Formula  Symmetry  Case  experimental value  Functional  Remark  Result
V₂CS₂  P3̄m1, No. 164  -  -  r2SCAN+rVV10  -  volume 13.6 Å³ per atom
Ru₆SiP₂  P6̄2m, No. 189  -  -  r²SCAN  -  energy of formation -0.40 eV per atom
as-grown Si:Ga (Ga concentration 10^17.5 cm⁻³, growth at 720 °C)  -  -  -  HSE (25% exact exchange in Si, 33% in Ge) defect energies with mass action  -  log10 of the holes per cm³ 17.42
cubic Laves phase Ir₂Zr  -  compare: structure  volume 16.61 Å³/atom (diffraction)  LDA  -  volume in LDA 16.24 Å³ per atom; formation energy in LDA -0.685 eV per atom
2H-PbI₂(0001)  -  -  -  r2SCAN+rVV10  -  ionization potential 6.56 eV
Ti2W2Al2C5  P-6m2  -  -  PBEsol  -  energy of formation -0.43 eV per atom
crystal of GaAs with zinc doping of 10^18.5 per cm³, thermally annealed at 450 °C following 750 °C growth at anion share 0.5 under hydrogen at 10^−1 bar  -  -  -  VASP (PBEsol with hybrid band edges)  -  log10 of the holes per cm³ 18.50; log10 of the compensating charge per cm³ 14.41; supersaturation -0.539 eV
as-grown Ge:Ga (Ga concentration 10^15.1 cm⁻³, growth at 600 °C)  -  -  -  VASP (PBEsol)  an upper limit  log10 of the compensating charge per cm³ 12
Si: the Si(001) surface with 1 As, 2 B and 2 H added, structure b813aa  -  -  -  Ours   (PBEsol)  -  energy from the start -1.05 eV
InP: InP with 1 P, 1 Si, 1 Zn and 1 H added, and 2 In removed, structure 268352  -  -  -  Ours   (PBEsol)  -  energy from the start -0.41 eV
Ga₂NiTb(010)  Cmcm, No. 63  -  -  RPBE  on (010), nearest to Ga  barrier to splitting gaseous N2 in RPBE 1.24 eV; barrier to splitting adsorbed N2 in RPBE 1.51 eV; transition-state energy for splitting N2 in RPBE 1.24 eV; energy of N2's fragments side by side in RPBE 0.10 eV
TlSbO₃  Fd3̄m, No. 227  -  -  r2SCAN+rVV10  -  net moment 0.00 μB per atom
Cu₂CeO₃  P6₃cm, No. 185  -  -  HSE06  -  computed band gap 2.18 eV
H3C–Si–Si(O)(O)–NH2 dimers at −1% strain  -  -  -  VASP (PBE, half hole)  -  O 1s shift -0.50 eV; Si 2p shift of the left atom 0.58 eV
ZrMoP  P-62m  (11-21) surface  -  RPBE  on the ZrP side of (11−21), nearest to Mo and Zr  barrier to splitting adsorbed N2 in RPBE 0.76 eV; transition-state energy for splitting N2 in RPBE -0.58 eV
HgK₂O₂  I4/mmm, No. 139  -  -  HSE06  -  computed band gap 3.37 eV